Calculated properties

compound & space group & case & method & remark & cell volume per atom [A^3/atom] & experiment \\
\hline
tungsten sulfide WS$_3$ & Imma, orthorhombic & (010)-plane biaxial strain: -1% & DFT-PBEsol & - & 18.5 & - \\
MnCoPtNi intermetallic & Pmmm, orthorhombic & - & DFT-PBE & doubtful & 12.7 & - \\
indium aluminum nitride In$_4$AlN$_5$ & C2/m, monoclinic & (001)-plane biaxial strain: -2% & MACE-MPA-0+D3(BJ) (machine-learned potential) & - & 11.5 & - \\
B2 GaNi & - & - & DFT-r2SCAN & - & 11.9 & volume 12.09 Å³/atom (diffraction) \\
TiMo & Pm-3m & - & PET-MAD-S 1.6 (machine-learned potential) & - & 15.8 & - \\
cubic ZrO$_2$ & - & P = 3 GPa & PET-OMat-S (machine-learned potential) & - & 11.0 & ZrO2 (Fm-3m) at ambient pressure: volume 11.34 Å³/atom (diffraction) \\
Fe$_4$Co$_3$Pt intermetallic & P4/mmm, tetragonal & - & EAM (force field) & - & 11.4 & - \\
barium strontium ruthenium oxide BaSrRu$_2$O$_6$ & Fm$\bar{3}$m, cubic & (111)-plane biaxial strain: -0.5% & SevenNet-0 (machine-learned potential) & - & 13.0 & - \\